DFT results

Task: estimate the PET-MAD-S 1.6 (machine-learned potential) result for tetragonal LiZn2InO4 in I-42m, tetragonal.
Answer: elastic tensor component C44 57.15 GPa and ν_VRH 0.359

Q: What does r2SCAN give for monoclinic Sr2ZrTiO6 in C2/m, monoclinic?
A: The volume is 12.9 A^3/atom.

Q: What does revTPSS give for tetragonal GaAl3Sb4 in P-4m2, tetragonal?
A: The calculated Eg^dir is 0.995 eV.

Q: What does rVV10 give for monoclinic BiSeBr (bismuth selenobromide) in P2_1/m, monoclinic (+2.25% shear, axes [010] and [100]) (remark: without LO-TO splitting)?
A: The top zone-centre optical mode is 171 cm-1.
In experiments on BiSeBr (Pnma), the highest zone-centre phonon is 180 cm⁻¹ (film, Raman).

Task: estimate the r2SCAN result for beta-Ga2O3 in C2/m.
Answer: unit cell dimension a 12.28 Å, lattice parameter b 3.048 Å, unit-cell parameter c 5.827 Å, mass density 5.877 g/cm3, average nearest-neighbour interatomic distance 1.868 Å and β angle of the conventional unit cell 103.8 °
In the lab, Ga2O3 (C2/m) shows a = 12.214, b = 3.037, c = 5.798 Å (beta (monoclinic), on the paper's own axes) and a density of 5.88 g/cm³ (β, X-ray density).

Q: What does r2SCAN give for MgBe2Se3 in Cc?
A: The average electron effective mass is 0.38 m_0.

Q: What does GW (G0W0@PBEsol) give for orthorhombic Y2S2Se in Immm, orthorhombic (+2.25% shear, axes [010] and [100])?
A: The calculated Eg is 2.94 eV.

Q: What does PBEsol give for Ni4InSn7 in P-43m?
A: The volume is 19.7 A^3/atom.

Task: estimate the PBEsol result for orthorhombic TiV2Mo9 in Immm, orthorhombic.
Answer: volume 14.9 A^3/atom

Q: What does r2SCAN give for tetragonal Ba4Mg in I4/m, tetragonal?
A: The volume is 56.2 A^3/atom.

Task: estimate the PBEsol result for tetragonal In2SbTe in P4/mmm, tetragonal.
Answer: volume 28.2 A^3/atom

Q: What does AM05 give for HfIr in Pmma?
A: The electronic density of states near the Fermi level (within about 0.2 eV) is 0.613 states/eV per atom and the average electron speed at the Fermi level is 5.830 10⁵ m/s.

Q: What does r2SCANh+SOC give for SrSnS3 in R-3c?
A: The calculated Eg^dir is 1.135 eV.

Task: estimate the PBEsol result for InAlPAs in Pmm2 (-0.75% uniaxial strain along [001]) (remark: without LO-TO splitting).
Answer: top zone-centre optical mode 403 cm-1

Task: estimate the LDA result for cubic Ta3Ru in Pm-3n, cubic.
Answer: volume 16.3 A^3/atom

Task: estimate the PET-OMat-S (machine-learned potential) result for monoclinic ZrTaPd10 in C2/m, monoclinic.
Answer: lowest zone-center optical phonon frequency (negative if imaginary) 74.77 cm-1

Task: estimate the PET-OMAD-S (machine-learned potential) result for tetragonal MgTaSb in P4/nmm, tetragonal (remark: doubtful: the cell is unstable against strain in DFT).
Answer: Voigt–Reuss–Hill shear modulus 29.02 GPa, Young's modulus (Voigt–Reuss–Hill average) 78.33 GPa, elastic tensor component C11 115.2 GPa, elastic tensor component C12 102.4 GPa, elastic tensor component C13 49.23 GPa and elastic tensor component C33 150.0 GPa

Task: estimate the MACE-MPA-0 (machine-learned potential) result for tetragonal Pt5Mg in P4/mmm, tetragonal.
Answer: elastic tensor component C44 77.35 GPa, ν_VRH 0.355, longitudinal sound velocity vl (polycrystalline) 4.089 km/s, vt (polycrystal) 1.936 km/s and Debye temperature derived from elastic moduli 259.5 K

Q: What does PBE0-1/3 give for tetragonal CdZnSn2As4 in I-4, tetragonal (under 3 GPa)?
A: The calculated Eg is 1.84 eV.

Q: What does TASK give for rhombohedral SrB2SiO6 in R-3, rhombohedral (at the lattice parameters of CaB2SiO6)?
A: The calculated Eg^dir is 7.916 eV.

Q: What does LDA give for orthorhombic CdMg3O4 in Cmmm, orthorhombic?
A: The volume is 10.0 A^3/atom.

Task: estimate the MACE-MPA-0 (machine-learned potential) result for TiAgF6 in P-1 (+1% biaxial strain in the (001) plane).
Answer: volume 16.5 A^3/atom
As measured, unstrained TiAgF6 (P-1) has a volume of 14.10 Å³/atom (diffraction).

Q: What does r2SCAN+D3(BJ) give for rhombohedral La3N2 in R-3m, rhombohedral?
A: The lowest zone-center optical phonon frequency (negative if imaginary) is 60.93 cm-1.

Q: What does r2SCAN give for KNaAg2Se2 in P-3m1?
A: The average electron effective mass is 0.08 m_0.

Q: What does r2SCAN give for trigonal SrScAu2Ga2 in P-3m1, trigonal?
A: The electronic density of states near the Fermi level (within about 0.2 eV) is 0.432 states/eV per atom.

Q: What does Stillinger-Weber (force field) give for zinc-blende mercury telluride (+1% (110) biaxial strain)?
A: The volume is 34.0 A^3/atom.
In the lab, unstrained HgTe (F-43m) shows a volume of 33.50 Å³/atom (diffraction).

Task: estimate the OFR2 result for monoclinic BaSr3Pt2I2 in Pm, monoclinic (remark: doubtful: it includes the strain energy of another functional's geometry).
Answer: E_mix (ref. Sr2PtI and Ba2PtI, both P21/m) 15.96 meV per atom

Task: estimate the HSE06 result for orthorhombic BaSrSnGe in Amm2, orthorhombic.
Answer: ΔEf -0.69 eV atom⁻¹

Task: estimate the r2SCAN+D3(BJ) result for hexagonal GaAlS2 in P-6m2, hexagonal (remark: without LO-TO splitting).
Answer: top zone-centre optical mode 503 cm-1

Task: estimate the PET-MAD-S 1.6 (machine-learned potential) result for orthorhombic K2GeAs2 in Ibam, orthorhombic.
Answer: frequency of the highest optical mode at Γ in the computed cell 271.7 cm-1

Task: estimate the HSE06 result for monoclinic AlInNb2O8 in Cm, monoclinic (remark: doubtful: it includes the strain energy of another functional's geometry).
Answer: E_mix (ref. AlNbO4 and InNbO4, both C2/m) 50.70 meV per atom

Q: What does PBEsol give for tetragonal V4MoAl in P4/mmm, tetragonal?
A: The ΔEf is -0.12 eV atom⁻¹.